Calculated properties

When the monoclinic ZnRuO4 (110) surface (P2/c, monoclinic) is calculated with r2SCAN, the surface energy is 0.66 J/m². As measured, SbF3 (Ama2) has an optical gap of 4.3 eV (UV-vis-NIR absorption edge). When orthorhombic SbF3 (Ama2, orthorhombic) is calculated with evGW0, the calculated band gap is 7.83 eV. We ran r2SCAN on the (0001) surface of Ti5P3 (P63/mcm) and found that its work function is 3.29 eV. We ran r2SCAN on the (102) surface of MgGa2SiN4 (I-42m) and found that its ionization energy is 5.28 eV. We ran r2SCAN on Zr3IrN (Cmcm) and found that its density is 9.41 g/cm³, its energy above competing phases is -16 meV/atom, its cohesive energy is 7.07 eV/atom and its states at Fermi level is 0.50 per eV per atom. Experiment gives CaO (Fm-3m) a bulk modulus of 112 GPa (298 K, isothermal). We ran r²SCAN+rVV10 on CaO and found that its bulk modulus is 120 GPa. We ran r2SCAN on tetragonal Nb5Si3H (I4/mcm, tetragonal) (non-spin-polarized) and found that its density is 7.00 g/cm³, its cohesive energy is 6.09 eV/atom and its states at Fermi level is 0.426 per eV per atom. When hexagonal TiCrC2 (P63/mmc, hexagonal) is calculated with r2SCAN, the calculated band gap is 0.00 eV. When Sr-åkermanite (Sr2MgSi2O7) (P-421m, tetragonal) is calculated with diffusion Monte Carlo on cohesion (with LDA's fixed nodes), the cohesive energy by diffusion Monte Carlo is 6.10 eV per atom. When the NiAs-type TiAs (10-12) surface (P63/mmc, hexagonal) is calculated with r²SCAN+rVV10, the work function is 4.13 eV. We ran r²SCAN+D4 on tetragonal Si2H2S3 (P-421c, tetragonal) and found that its shear modulus is 8 GPa and its Young's modulus is 20 GPa. We ran r2SCAN on Dy4CoAl (F-43m) and found that its density is 8.45 g/cm³, its energy above competing phases is -1 meV/atom and its states at Fermi level is 0.56 per eV per atom. We ran HSE06 on Zn4Si2O7(OH)2 (Cm) and found that its calculated least direct gap is 5.27 eV. Measurements on Bi2MoO6 (Pca21) find a band gap of 2.68 eV (powder, UV-visible absorption edge). When orthorhombic Bi2MoO6 (Cmce, orthorhombic) is calculated with HSE06, the calculated band gap is 0.98 eV. We ran r2SCAN on La3Pd4Ge4 (Immm) and found that its density is 8.30 g/cm³, its energy above competing phases is 61 meV/atom, its cohesive energy is 4.88 eV/atom and its states at Fermi level is 0.54 per eV per atom. We ran r2SCAN on half-Heusler ZrPtSn and found that its density is 10.36 g/cm³, its energy above competing phases is -266 meV/atom and its cohesive energy is 6.00 eV/atom. We ran HSE06 on Ba2Sc2O5 (Pbam) and found that its calculated band gap is 4.17 eV. We ran r2SCAN on the (100) surface of Li3SrPd (P21/m) and found that its work function is 2.62 eV. When the (110) surface of ZrTi2Ni (Cmcm) (no spin) is calculated with r2SCAN, the work function is 3.62 eV. When TiV2O4 (Imma) is calculated with r²SCAN+U, the density is 4.57 g/cm³ and the energy above competing phases is 65 meV/atom. We ran r²SCAN+rVV10 on trigonal Mg4O3(OH)2 (P-3m1, trigonal) and found that its magnetic moment is 0.00 μB per atom. We ran r²SCAN, harmonic on monoclinic Ca2PdGa3 (Cm, monoclinic) and found that its lowest optical phonon at Γ (negative if imaginary) by r2SCAN is 97 cm⁻¹, its highest phonon at Γ without the LO shift by r2SCAN is 210 cm⁻¹, its lowest phonon among the waves that double the cell (negative if imaginary) by r2SCAN is 62 cm⁻¹, its most imaginary phonon (negative, or 0 if there is none) by r2SCAN is 0 cm⁻¹, its top of the phonon spectrum by r2SCAN is 227 cm⁻¹ and its mean phonon frequency by r2SCAN is 141 cm⁻¹. When the orthorhombic CaCo5P3 (011) surface (Cmcm, orthorhombic) is calculated with r2SCAN, the work function is 3.94 eV. When monoclinic Na2Mg3F8 (C2/m, monoclinic) is calculated with HSE06, the calculated band gap is 9.01 eV. We ran r²SCAN+U+rVV10, harmonic on GaV3O9 (C2/c) and found that its lowest optical phonon at Γ (negative if imaginary) by r2SCAN+U is 27 cm⁻¹, its highest phonon at Γ without the LO shift by r2SCAN+U is 1043 cm⁻¹, its lowest phonon among the waves that double the cell (negative if imaginary) by r2SCAN+U is -16 cm⁻¹, its most imaginary phonon (negative, or 0 if there is none) by r2SCAN+U is -31 cm⁻¹ and its top of the phonon spectrum by r2SCAN+U is 1056 cm⁻¹. We ran r2SCAN on orthorhombic Li2BaTe2 (Pnma, orthorhombic) and found that its magnetic moment is 0.00 μB per atom. When orthorhombic ZrMoO4 (Cmmm, orthorhombic) is calculated with r2SCAN, the volume is 12.2 Å³ per atom. When cubic Mg6SiO8 (Fm-3m, cubic) is calculated with the RPA on the volume (on r²SCAN's orbitals), the volume by the RPA is 9.54 Å³ per atom. We ran r2SCAN on BaLaSn (I4/mmm) and found that its volume is 40.4 Å³ per atom. We ran r²SCAN+rVV10 on orthorhombic Sc7Pt2Te2 (Imm2, orthorhombic) and found that its formation energy is -1.06 eV per atom. We ran r²SCAN+rVV10 on tetragonal BaInAlTe4 (P4/nbm, tetragonal) and found that its bulk modulus is 24 GPa. We ran the RPA on formation and cohesion (on r²SCAN's orbitals) on tetragonal ScTi2Al5 (I4/mmm, tetragonal) and found that its cohesive energy by the RPA is 4.10 eV per atom.